| Crystal | Space group | Theory | Volume [Å^3/atom] | experimental value |
|---|---|---|---|---|
| NiAs-type PtBi | P63/mmc | GGA-PBEsol | 22.6 | volume 22.13 Å³/atom (diffraction) |
| CSi₃ | P-4m2 | GFN1-xTB (tight binding) | 16.0 | - |